[r²SCAN] HfIn6Ti5(001) slab (Immm), d_slab = 6.3 Å: WF = 4.13 eV
[GGA-PBEsol] Ir5Rh4 (Immm), (001) surface, 17.1 Å film: WF = 5.51 eV
[DD-PBE0] LaN2OTa (Pmc2_1), Lu(La) (8-fold site), 1 out of 8: theoretical largest gap near EF = 1.915 eV, theoretical gap between the highest occupied and lowest unoccupied levels = 1.915 eV [measured: undoped LaN2OTa (phase not stated): optical gap 2.0 eV (powder, diffuse reflectance onset)]
[HSE] Hf6NO (P-31c), S(N), 1 out of 4 (remark: doubtful: it includes the strain energy of another functional's geometry): substitution energy E_sub = 1.48 eV
[DFT-LDA] CuInGa4Se8 (P-42m): theoretical largest gap near EF = 0.241 eV, theoretical gap between the highest occupied and lowest unoccupied levels = 0.241 eV
[GGA-PBEsol] MnPd4(001) slab (I4/m), d_slab = 3.9 Å (remark: not the ground state): surface formation energy = 1.88 J/m^2
[HSE] GeLa2MgO6 (R-3), neutral V(O), supercell size: 30 atoms, reference: pure elements (remark: doubtful: it includes the strain energy of another functional's geometry): formation enthalpy = 5.37 eV
[GGA-PBEsol] LiNaS4SbSc (P2/m): formation enthalpy = -1.24 eV per atom
[HLE16] CdCN2 (R-3m), V substituting for Cd, 6.25% V: cell spin magnetic moment = 2.999 Bohr magnetons, maximum atom-resolved spin moment = 2.908 Bohr magnetons
[DFT-LDA] tellurobismuthite (Bi2Te3), Si(Te) (6-fold site), 1 out of 21: theoretical largest gap near EF = 0.265 eV, theoretical gap between the highest occupied and lowest unoccupied levels = 0.000 eV [measured: undoped Bi2Te3 (rhombohedral tetradymite, R-3m): band gap 0.13 eV (earlier experiments)]
[r²SCAN] AlC2CrTi4(11-20) slab (P-6m2), d_slab = 7.5 Å (remark: doubtful: the cells may be in different spin or electronic states, so their differences needn't come from the stated change): maximum atom-resolved spin moment = 3.408 Bohr magnetons
[PET-MAD-S 1.6 (machine-learned potential)] AgAl3Cu3 (P1): incompressibility = 107 GPa
[GGA-PBEsol] Co2Ga3HfNi2 (P-4m2): volume = 12.5 A^3/atom
[GGA-PBEsol] Al2Ga2NP3(11-20) slab (P3m1), d_slab = 3.7 Å: electron affinity χ = 3.57 eV
[PBEsol+DMFT] IrRhCoAl3 (P4mm): largest screened d-shell local moment in the paramagnetic phase = 0.257 Bohr magnetons, largest instantaneous d-shell moment m_inst = 1.351 Bohr magnetons, m*/m_band = 1.398
[SevenNet-0 (machine-learned potential)] NiPdSnZr(110) slab (F-43m), d_slab = 6.8 Å: surface formation energy = 0.94 J/m^2
[DFT-LDA] chalcopyrite As2MgSi, Sn(As), 1 out of 32: cell spin magnetic moment = 1 Bohr magnetons, maximum atom-resolved spin moment = 0.412 Bohr magnetons
[PET-OMat-S (machine-learned potential)] ordered Mg0.5Zn0.5Te(001) slab (Pnma), d_slab = 11.5 Å: surface formation energy = 0.28 J/m^2
[optB88-vdW] MnPdSi2Y(100) slab (I-4m2), d_slab = 6.0 Å: electronic density of states near the Fermi level (within about 0.2 eV) = 0.797 states/eV per atom, near-EF spin polarization = -5.95 %, maximum atom-resolved spin moment = 3.657 Bohr magnetons
[r2SCAN+SOC] Si2V (P3_212), Pb(V), 1 out of 9 (remark: doubtful: it includes the strain energy of another functional's geometry): substitution energy E_sub = 7.49 eV
[r2SCAN+D3(BJ)] Cl4Os (Cmmm), Bi(Os), 1 out of 6: substitution energy E_sub = -1.24 eV
[HISS+SOC] IrV3(110) slab (Fm-3m), d_slab = 8.4 Å: theoretical energy gap = 0.00 eV [measured: bulk IrV3 (A15, Pm-3n): band gap 0 eV (a metal, no gap)]
[HSE] ordered Ga0.8Al0.2P0.6As0.4(11-20) slab (R3m), d_slab = 7.8 Å: average nearest-neighbor distance = 2.358 Å, slab thickness d between the centres of the outermost atoms = 6.574 Å, smallest interatomic separation = 2.325 Å
[r2SCAN+rVV10] InNbTi2 (Fm-3m), Mn(Ti), 1 out of 16 (remark: doubtful: the cells may be in different spin or electronic states, so their differences needn't come from the stated change): electronic density of states near the Fermi level (within about 0.4 eV) = 0.811 states/eV per atom, near-EF spin polarization = -0.15 %, cell spin magnetic moment = 2.724 Bohr magnetons
[EV93] B2CaIr2, (010)-oriented film, around 9 angstroms thick, outermost calcium swapped out for magnesium: WF = 4.46 eV
[HSE] Fe8Sn(001) slab (I4/mmm), d_slab = 5.3 Å: electronic density of states near the Fermi level (within about 0.2 eV) = 0.305 states/eV per atom, near-EF spin polarization = -8.20 %, maximum atom-resolved spin moment = 3.207 Bohr magnetons
[r2SCAN+D3(BJ)] geikielite (MgO3Ti), (10-11) slab, d_slab = 8.3 Å: electron affinity χ = 2.69 eV
[BEEF-vdW] C4NbTa2Ti(110) slab (P4mm), d_slab = 11.0 Å (remark: doubtful: it includes the strain energy of another functional's geometry): surface formation energy = 1.70 J/m^2
[SevenNet-0 (machine-learned potential)] Ti2VSi6 (C222): volume = 13.7 A^3/atom
[r²SCAN] Ga5AlAsSb5 (Pm), B substituting for Ga (site 5 of 5), 1 in 20: unit cell dimension a = 7.386 Å, lattice constant b = 4.265 Å, unit cell dimension c = 10.44 Å, average distance from the dopant site to its 4 nearest neighbors = 2.310 Å, volumetric strain based on volume per atom = -1.713 %
[r2SCAN+D3(BJ)-ATM] Ca2SeTe (P4/mmm), As substituting for Se, 10% As (remark: doubtful: differences from other cells or methods may come from unequal k-meshes, smearings or other settings): maximum atom-resolved spin moment = 0.547 Bohr magnetons
[PBEsol+D3(BJ)] ordered Hg0.5Zn0.5O(110) slab (I-42d), d_slab = 7.0 Å: electron affinity χ = 4.79 eV